Simulation summary

Formula & Symmetry & System & Method & Result & observed \\
\hline
Mg2BeS3 & Cmc21 & - & HSE06 & net magnetic moment 0.0 μB per atom & - \\
PbSbF$_7$ & P2$_1$, #4 & - & r²SCAN & density 5.54 g/cm³; energy above competing phases 24 meV/atom; cohesive energy 3.83 eV/atom & - \\
MnAuBi$_3$ & P2$_1$/m, #11 & - & r²SCAN & largest atomic moment 3.95 μB; magnetisation 0.00 T; size of the spin polarisation at Fermi level 0.00 %; lead of parallel spins over the best other order -9 meV per magnetic atom & - \\
Bi4TeSe5 & P-3m1 & (01-14) surface & r2SCAN+rVV10 & surface energy 0.4 J/m² & - \\
Ho$_2$ScHfRe$_6$Os$_2$(01$\bar{1}$1) surface & P3m1, #156 & - & r²SCAN & surface energy 2.7 J/m² & - \\
GdAg$_{15}$Al$_7$[BO$_3$(OH)](BO$_4$)$_7$ & P1, #1 & - & HSE06 & calculated band gap 2.4 eV & - \\
γ-lithium iron(III) oxide & I4$_1$/amd, #141 & - & a search for hops corrected in HSE06 (with a learned potential, which alone relaxed some or all structures) & migration barrier for Li by vacancies along the easiest path, by HSE06 0.83 eV & - \\
Rh$_2$In$_2$Sn & P3m1, #156 & - & PBEsol & shear modulus 53 GPa; Young's modulus 141 GPa & - \\
CsSc$_2$ZrTe$_2$ & P4/mmm, #123 & - & r²SCAN & net magnetic moment 0.0 μB per atom & - \\
HfSiO$_4$ (hafnium silicate) & I4$_1$/amd, #141 & - & r2SCAN, averaged at 300 K, over all directions & mean hole mass 2.42 mₑ & - \\
ZrSi2-type hafnium disilicide & - & - & r²SCAN & volume 16 Å³ per atom & volume = 16.23 Å³/atom (diffraction) \\
TiNiSi & P$\bar{6}$2m, #189 & - & r²SCAN & calculated band gap 0.0 eV & - \\
TiCr$_2$B$_4$(112) surface & Immm, #71 & - & r²SCAN & surface energy 2.8 J/m² & - \\
Ag2CdSnSe2S2 & C2 & (031) surface & r2SCAN+rVV10 & surface energy 0.6 J/m² & - \\
MoO$_3$ (molybdenum trioxide) & P2$_1$/c, #14 & (102) surface plane & r2SCAN+U+rVV10 & surface energy 0.5 J/m² & - \\
Sc$_2$Te$_3$ (scandium(III) telluride) & R$\bar{3}$m, #166 & - & r2SCAN+rVV10 & density 5.24 g/cm³; cohesive energy 4.57 eV/atom & Sc2Te3 (phase not stated): density = 5.29 g/cm³, cohesive energy = 4.38 eV per atom (heats of formation) \\